Computed values

- AlInSSe₂ in Cc, no. 9: r2SCAN+D3(BJ) ε_s 9.6
- Be6S5O in P31m, +1.6% biaxial strain in the (0001) plane, other dimensions held: DFT (r2SCAN) ε_s 8.0
- K₂MgBrClI₂ in Immm, no. 71: DFT-LDA ε_s 8.5
- ordered Ga₀.₃₇₅Al₀.₆₂₅As₀.₅P₀.₅ in R3m, no. 160: DFT (PBEsol) (remark: doubtful) ε_s 12.1
- LiCd₂GaS₄ in I4̄2m, no. 121: DFT (r2SCAN) ε_s 8.3
- post-perovskite MgGeO₃ in Cmcm, no. 63, +0.75% [010] uniaxial strain: DFT (PBEsol) ε_s 21.4 [lab value: unstrained MgGeO3 (Pbca): static permittivity = 6.8 (polycrystal, microwave dielectric measurement)]
- Al₃P₂As in P3m1, no. 156: DFT (PBEsol) ε_s 10.8
- LuSeF in P6̄m2, no. 187: r2SCAN+D3(BJ) ε_s 17.4
- ordered Ca₂Ta₀.₅Nb₀.₅N₃ in C2, no. 5: DFT (PBEsol) ε_s 43.2
- CsMgAuSe₂ in Cmme, no. 67: DFT (r2SCAN) ε_s 8.9
- Na₂YLiI₅Br in P1, no. 1: DFT (PBEsol) ε_s 7.5
- SrSiTeO₆ in P6̄c2, no. 188: DFT (r2SCAN) ε_s 8.3
- SiO₂ in C2, no. 5, uniaxial ε_[100] = +1.5%, ε_⊥ = 0: DFT (r2SCAN) ε_s 3.3 [lab value: unstrained SiO2 (amorphous, fused quartz): static permittivity = 3.9 (at 1 MHz)]
- LiNCO in R3̄, no. 148: DFT (r2SCAN) ε_s 7.0
- BaCa3S4 in Cmmm: DFT (PBEsol) ε_s 13.9
- Sr₂PtO₄ in Cmmm, no. 65: DFT (PBEsol) (remark: doubtful) ε_s 11.0
- LiLuPtSn in F-43m: SG4 ε_s 24.5
- wurtzite-derived Zn₂PN₃, +1% [100] uniaxial strain: DFT (r2SCAN) ε_s 10.6
- Ac4SeS3Br4 in I-42m: DFT (PBEsol) ε_s 12.6
- KAuCl₂ in C2/m, no. 12: DFT (r2SCAN) ε_s 3.5
- BaSnF₆ in R3̄m, no. 166, -2% [112̄0] uniaxial strain: DFT (PBEsol) ε_s 10.2
- CuAgB2S4 in I-4: DFT (PBEsol) ε_s 9.9
- ordered Cd₀.₈Mg₀.₂S in I4̄m2, no. 119: DFT (PBEsol) ε_s 9.0
- SnPbSi2O8 in Cmm2: DFT (PBEsol) (remark: doubtful) ε_s 19.5
- β-TaNO in P2₁/c, no. 14, +2% (001) biaxial strain, out-of-plane dimension fixed: DFT (r2SCAN) ε_s 27.9
- InGaAl4P6 in P3m1, -1% biaxial strain in the (0001) plane: DFT (PBEsol) ε_s 11.3
- CsRbAuSb in P21/m: DFT (PBEsol) (remark: doubtful) ε_s 12.9
- orthorhombic Cu₂ZnSiS₄, +1.5% (001) biaxial strain, out-of-plane dimension fixed: DFT (PBEsol) (remark: doubtful) ε_s 9.9
- ordered Cd₀.₅Zn₁.₅SiO₄ in R3̄m, no. 166: DFT (PBEsol) ε_s 13.1
- ordered Ba₀.₅Sr₀.₅HfO₃ in R3, no. 146: DFT (r2SCAN) ε_s 13.1
- HfZr₂SiC₄ in P3m1, no. 156, +1.5% (112̄0) biaxial strain, out-of-plane dimension fixed: DFT (r2SCAN) (remark: doubtful) ε_s 19.1
- Na2SbO3F in I4mm: DFT (PBEsol) ε_s 33.7